Calculated properties

| crystal | space group | system | method | result | measured |
|---|---|---|---|---|---|
| NiPd | P-3m1 | -1.5% uniaxial strain parallel to [11-20] | PBE | unit-cell edge length c 12.88 angstrom; mass per unit volume 10.35 g/cm^3; mean nearest-neighbour (NN) spacing 2.549 angstrom; shortest Pd–neighbor distance in the first coordination shell 2.632 angstrom; largest Pd–ligand distance in the first coordination shell 2.842 angstrom; mean transverse strain ε_trans 0.489 % | - |
| Nb6Mn16Ge7 | Fm-3m | - | PBE | E_form -0.16 eV/atom | - |
| Na2SeO4 | Fddd | - | LDA | theoretical direct band gap 3.195 eV | - |
| AuCu I | - | at p = 1.5 GPa | WC | mean atomic volume 14.2 Å^3/atom | AuCu (P4/mmm) at ambient pressure: volume 14.39 Å³/atom (diffraction) |